Simulation summary

When MoPt [Pmma] (+3% biaxial strain in the (001) plane) is calculated with HSEsol, the theoretical band gap is 0.00 eV. When trigonal SnTiS2Se2 [P-3m1, trigonal] is calculated with v2-sregTM, the theoretical band gap is 0.29 eV. When tetragonal Pd5YSe [P4/mmm, tetragonal] is calculated with DFT-PBEsol, the theoretical band gap is 0.00 eV. We ran hybrid DFT (HSE06) on InZr2N MAX phase (+2.25% shear strain between [0001] and [1-100]) and found that its theoretical band gap is 0.00 eV. We ran MGGAC on BaSrCa4P4 [C2/m] and found that its theoretical band gap is 2.18 eV. When monoclinic C2H10BN [P2_1/c, monoclinic] is calculated with rVV10, the theoretical band gap is 6.14 eV. We ran DFT (r2SCAN) on orthorhombic ordered LiAlSe0.5S1.5 [Amm2, orthorhombic] (P1 order with 50% unlike pairs) and found that its theoretical band gap is 1.28 eV. When orthorhombic GeAs2S2Te2 [Pmm2, orthorhombic] (at 0.5 GPa) is calculated with hybrid DFT (HSE06), the theoretical band gap is 0.00 eV. We ran hybrid DFT (HSE06) on hexagonal NbScN2 [P6_3/mmc, hexagonal] and found that its theoretical band gap is 0.44 eV. When monoclinic AgNCO [Cm, monoclinic] is calculated with hybrid DFT (HSE06), the theoretical band gap is 3.75 eV. When monoclinic C18H10Se2 [P2_1/c, monoclinic] is calculated with DD-PBE0, the theoretical band gap is 3.66 eV. We ran CAM-B3LYP on rhombohedral PbTiSr2O6 [R3, rhombohedral] (on the lattice of Sr2ZrPbO6) and found that its theoretical band gap is 5.81 eV. We ran r²SCAN+D3(BJ)-ATM on monoclinic C7H4BrNO [P2_1, monoclinic] (at 1 GPa) and found that its theoretical band gap is 2.75 eV. We ran HSE06+D3 on orthorhombic HfS3 (hafnium trisulfide) [Cmcm, orthorhombic] and found that its theoretical band gap is 1.80 eV. In the lab, HfS3 (P21/m) shows a band gap of 1.95 eV. We ran rSCAN on tetragonal BiIn2Sb [P-4m2, tetragonal] and found that its theoretical band gap is 0.00 eV. When tetragonal Bi3S3O2 [I4/mmm, tetragonal] (at 1 GPa) is calculated with GW (G₀W₀@HSE06), the theoretical band gap is 0.92 eV.